DFT results

We ran DFT-r2SCAN on ScZr2Co3 (P-3m1) and found that its mean atomic volume is 16.2 Å^3/atom.
When SnAuMgSc (Pmmm) is calculated with DFT-r2SCAN, the mean atomic volume is 20.1 Å^3/atom.
When Ag2IrY8 (C2/m) is calculated with DFT-r2SCAN, the mean atomic volume is 27.2 Å^3/atom.
We ran DFT-r2SCAN on InRh5Y6 (Immm) and found that its mean atomic volume is 21.0 Å^3/atom.
We ran r2SCAN+rVV10 on CuAlCl5 (C2/c) and found that its mean atomic volume is 24.3 Å^3/atom.
When PdRe2O8 (P-3) is calculated with r2SCAN+rVV10, the mean atomic volume is 16.0 Å^3/atom.
We ran DFT-r2SCAN on Zr4NbAl3 (C2/m) and found that its mean atomic volume is 19.9 Å^3/atom.
When AgHfMgSc (P4mm) is calculated with DFT-r2SCAN, the mean atomic volume is 20.8 Å^3/atom.
We ran DFT-r2SCAN on Hf4C2SbS (P-6m2) and found that its mean atomic volume is 16.1 Å^3/atom.
We ran DFT-r2SCAN on AlRhSc (P-62m) and found that its mean atomic volume is 17.0 Å^3/atom.
When NbW2Mo (Immm) is calculated with DFT-r2SCAN, the mean atomic volume is 16.3 Å^3/atom.
We ran DFT-r2SCAN on MnRhPtCu (Pmmm) and found that its mean atomic volume is 13.7 Å^3/atom.
When Ba2RhF8 (C2/m) is calculated with DFT-r2SCAN, the mean atomic volume is 17.9 Å^3/atom.
When ordered AgSn0.5Ge0.5S2 (Pmn21) is calculated with DFT-r2SCAN, the mean atomic volume is 23.4 Å^3/atom.
When Pr2NCl3 (Ibam) is calculated with DFT-r2SCAN, the mean atomic volume is 24.3 Å^3/atom.
When Ir2Ni5Fe5 (C2/m) is calculated with DFT-r2SCAN, the mean atomic volume is 11.9 Å^3/atom.
When Cu3Pt2Pd (P4/mmm) is calculated with DFT-r2SCAN, the mean atomic volume is 13.4 Å^3/atom.
When Pb2BaSe3 (Immm) is calculated with r2SCAN+rVV10, the mean atomic volume is 31.3 Å^3/atom.
When Ga4Ag8Ca (I4/mmm) is calculated with DFT-r2SCAN, the mean atomic volume is 17.8 Å^3/atom.
We ran DFT-r2SCAN on VMo3Rh6 (P21/m) and found that its mean atomic volume is 14.1 Å^3/atom.
When ZrPa8S17 (C2/m) is calculated with DFT-r2SCAN, the mean atomic volume is 22.9 Å^3/atom.
We ran r2SCAN+rVV10 on CaLaCo (C2/m) and found that its mean atomic volume is 29.5 Å^3/atom.
We ran r2SCAN+rVV10 on C13H10O4S2 (P21/m) and found that its mean atomic volume is 10.2 Å^3/atom.
When VFeTl2F6 (I4/mmm) is calculated with r2SCAN+U, the mean atomic volume is 14.7 Å^3/atom.
When YYb3S6 (P21/m) is calculated with DFT-r2SCAN, the mean atomic volume is 22.5 Å^3/atom.
When NiAg3Sb3S8 (R-3m) is calculated with DFT-r2SCAN, the mean atomic volume is 20.7 Å^3/atom.
We ran DFT-r2SCAN on ZrLa2SrO6 (R3) and found that its mean atomic volume is 16.0 Å^3/atom.
We ran DFT-r2SCAN on CdTi2 (I4/mmm) and found that its mean atomic volume is 18.2 Å^3/atom. Measurements on it find a volume of 18.36 Å³/atom (diffraction).
We ran r2SCAN+U on Na6Cu9(PO4)8 (P-1) and found that its mean atomic volume is 11.4 Å^3/atom. In the lab, it shows a volume of 11.40 Å³/atom (diffraction).
We ran DFT-r2SCAN on Pt6Ca2P (C2/m) and found that its mean atomic volume is 17.4 Å^3/atom.
When Mn3Se4 (P-1) is calculated with DFT-r2SCAN, the mean atomic volume is 21.2 Å^3/atom.
We ran DFT-r2SCAN on ZnPtNiSc (I-4m2) and found that its mean atomic volume is 14.6 Å^3/atom.